DFT results

Crystal & Symmetry & Case & Functional & Remark & Result & experiment \\
\hline
monoclinic Ag2CdSnSe2S2 & No. 7 & (010) slab & RPBE & relaxed again to a volume 10% larger than its try's & DFT-RPBE adsorption energy E_ads of H 0.84 eV & - \\
monoclinic CuScTe2 & No. 12 & - & hybrid DFT (HSE06) & - & calculated electronic band gap 0.73 eV & - \\
chalcopyrite ZGP & No. 122 & - & a fit to the RPA's screening (on r2SCAN's bands) & - & inverse screening length 1.25 Å⁻¹ & - \\
monoclinic Li2FeTiO4 & No. 8 & - & r2SCAN+U & - & calculated electronic band gap 1.24 eV & - \\
BaMo3Se3 & P63/m & (31-40) surface & DFT (r2SCAN) & perhaps lowered by a distortion & specific surface energy 0.45 J/m2 & - \\
Na4Ni5O10 & P-1 & (2-21) surface, on: anion & r2SCAN+U & - & adsorption energy E_ads of CH3 on a surface anion -0.11 eV & - \\
cubic IrSb3 (iridium triantimonide) & No. 204 & - & r2SCAN+rVV10 & - & average volume per atom 25.1 Å3/atom & volume = 24.73 Å³/atom (diffraction) \\
RbNbO(AsO4)Cl & P4/nmm & - & hybrid DFT (HSE06) & - & calculated direct gap Eg^dir 4.75 eV & - \\